InB₅As₂Sb₄ (P3m1) was studied in r²SCAN, where its volume equals 18.9 Å³ per atom. Within PBE, Pt₅Pd₂NiSi₈ (Pm) is found to have a volume of 14.9 Å³ per atom. Within PBEsol, zinc-blende gallium nitride (external pressure of 8 GPa) is found to have a volume of 10.9 Å³ per atom. Experimentally, GaN (P63mc) at ambient pressure has a volume of 11.52 Å³/atom (diffraction). Within PBE+D3(BJ), β-gallium selenide (P6₃/mmc) is found to have a volume of 24.5 Å³ per atom. As measured, it has a volume of 24.24 Å³/atom (diffraction). GaAl4P5 (Imm2) (at 1.5 GPa) was studied in PBEsol, where its volume equals 20.1 Å³ per atom. Within PBE, dwornikite (H₂NiSO₅) (uniaxial strain ∥ [001]: +1%) is found to have a volume of 9.9 Å³ per atom. In experiments on unstrained H2NiSO5 (C2/c), the volume is 9.53 Å³/atom (diffraction). Within GFN1-xTB (tight binding), In₄AsN₃ (P-43m) (uniaxial strain ∥ [001]: +0.75%) is found to have a volume of 19.5 Å³ per atom. ZrTiCo₂P₂ (P-4m2) was studied in BLYP, where its volume equals 15.2 Å³ per atom.